Simulation summary

formula & space group & system & lab value & theory & remark & result \\
\hline
AgCu5Sn2 & Pm & -1.5% uniaxial strain along [100] & - & LDA & - & lattice constant a 4.756 Å; cell length b 4.301 Å; unit-cell parameter c 5.520 Å; crystal density 9.751 g/cc; mean nearest-neighbour distance 2.600 Å; shortest Ag–X distance (X in the first shell) 2.623 Å \\
lithium titanium tungsten oxide (Li2TiWO6) & R3 & - & - & optB88-vdW & doubtful: it includes the strain energy of another functional's geometry & formation energy from the elements -2.7 eV atom⁻¹ \\
Hf2Au intermetallic & I4/mmm & (001) biaxial strain, ε = +1.5% & - & revPBE & - & min. optical phonon freq. at Γ (imag. as negative) 82.00 cm-1 \\
strontium hafnium titanium oxide (Sr3HfTi2O9) & P4/mmm & (100) biaxial strain, ε = -0.5% & - & GGA-PBEsol & - & volume per atom 12 A^3/atom \\
titanium tantalum oxide (TiTaO4) & P-4m2 & under 4 GPa pressure & - & LAK & - & net spin moment 0.2 μB/atom \\
cubic cesium lead bromide & Pm-3m & - & CsPbBr3 (Pnma): hole mass = 0.24 m_e (single crystal, angle-resolved photoelectron spectroscopy) & GGA-PBEsol & - & hole conductivity effective mass (directional harmonic mean) 0.136 m0 \\
MnPtNi6 & P4/mmm & - & - & rSCAN & - & net spin moment 1.1 μB/atom \\
B1 indium nitride & - & - & InN (P63mc): density = 6.88 g/cm³ & GGA-PBEsol & - & crystal density 8.509 g/cc; mean nearest-neighbour distance 2.325 Å; lattice constant a 4.650 Å; ⟨d⟩ from the In site to its 6 NNs 2.325 Å \\
bismuth aluminum oxide (BiAlO3) & R32 & - & - & r²SCAN & - & volume per atom 12 A^3/atom \\
aluminum yttrium oxide (AlYO3) & P3m1 & under 6 GPa pressure & - & GGA-PBEsol & - & calculated energy gap 3.2 eV \\
cadmium manganese zinc oxide (Cd2MnZnO4) & Cm & - & - & GGA-PBE & - & volume per atom 15 A^3/atom \\
lanthanum scandium bismuth oxide (La2ScBiO6) & Fm-3m & - & - & MACE-MPA-0 (machine-learned potential) & - & min. optical phonon freq. at Γ (imag. as negative) -288.0 cm-1 \\
NiRu intermetallic & P4/mmm & same cell size and shape as NiFe & - & GGA-PBE & - & net spin moment 0.0 μB/atom \\
Rb2AgSbCl6 & Fm-3m & same cell size and shape as Cs2AgSbCl6 & - & GGA-PBEsol & without LO-TO splitting & maximum zone-center phonon frequency (no LO-TO splitting) 270 cm-1 \\
yttrium scandium indium nitride (YSc4InN6) & Cm & - & - & r²SCAN & - & electron effective mass 0.33 m0 \\
body-centered cubic tungsten & - & - & - & WC & - & average DOS within approximately ±0.2 eV of the Fermi level 0.459 states/eV per atom; mean magnitude of the group velocity on the Fermi surface 8.324 10⁵ m/s \\
strontium scandium niobium oxide (Sr2ScNbO6) & I4/m & - & - & MACE-MPA-0 (machine-learned potential) & - & min. optical phonon freq. at Γ (imag. as negative) -63.66 cm-1 \\
Ti3GeO8 & Cm & - & - & GFN1-xTB (tight binding) & doubtful: it relaxed to a cell whose proportions differ from the given one's by over 8% & volume per atom 10 A^3/atom \\
Ge2Ga2Te5 & P-3m1 & - & - & rVV10 & - & DOS(EF) 0.436 states/eV per atom \\
CsTlTiF6 & P3m1 & -1% uniaxial strain along [11-20] & - & GGA-PBEsol & - & mean transverse normal strain 0.534 % \\
hexagonal perovskite rubidium nickel chloride & - & (0001) biaxial strain, ε = -3% & - & GGA-PBE & - & calculated energy gap 1.1 eV \\
calcium hafnium aluminum antimonide (CaHfAl5Sb5) & Cm & +1% equibiaxial strain in (010), other strain components zero & - & GGA-PBEsol & - & mean nearest-neighbour distance 2.821 Å; shortest Sb–X distance (X in the first shell) 2.699 Å; maximum distance from Sb to its first-shell neighbors 3.684 Å \\
NiAs-type niobium monosulfide & - & - & volume = 15.42 Å³/atom (diffraction) & r²SCAN & - & volume per atom 16 A^3/atom \\
magnesium cobalt fluoride (MgCoF4) & Cmmm & - & - & PBE+U & - & volume per atom 12 A^3/atom \\
indium aluminum phosphide (In3Al2P5) & I-4m2 & - & - & GGA-PBEsol & - & volume per atom 23 A^3/atom \\
rutile HfO2 & P42/mnm & - & HfO2 (P21/c): volume = 11.53 Å³/atom (diffraction) & GGA-PBEsol & - & volume per atom 12 A^3/atom \\
HfSi3O8 & C2/m & - & - & GGA-PBE & - & ⟨d⟩ from the Hf site to its 6 NNs 2.047 Å \\
SnSiO4 & Cmmm & +1% equibiaxial strain in (010), other strain components zero & - & GLLB-SC & - & calculated minimum direct band gap 4.174 eV \\
Ta2O5 & Cmmm & +0.5% biaxial strain in the (100) plane & unstrained Ta2O5 (Pmmm): volume = 12.73 Å³/atom (diffraction) & PET-MAD-S 1.6+D3(BJ) (machine-learned potential) & - & volume per atom 14 A^3/atom \\
lithium manganese fluoride (LiMn2F6) & P321 & - & - & r²SCAN & - & net spin moment 1.0 μB/atom \\
Y6AlC2Pb & P4/mmm & -3% biaxial strain in the (001) plane & - & WC & - & volume per atom 22 A^3/atom \\
tungsten ruthenium iridium oxide (WRuIr2O8) & Pmmm & (001) biaxial strain, ε = -1.5% & - & SevenNet-l3i5 (machine-learned potential) & - & volume per atom 11 A^3/atom \\